compound  symmetry  case  measured  theory  atomic volume [Å³/atom]
2H-SnS2  -  (0001) in-plane biaxial strain of -1.6%  -  BLYP+D3(BJ)  22.1
AgCrS2  C2/m  +1.2% biaxial strain in the (001) plane  unstrained AgCrS2 (R3m): volume 17.93 Å³/atom (4 K, diffraction)  MACE-MPA-0 (machine-learned potential)  20.2
HfReS2Se2  P-6m2  (0001) in-plane biaxial strain of -2.4%  -  PBE+D3(BJ)  19.7
TiW3  C2/m  uniaxially strained by +2% along [010]  -  r2SCAN  16.0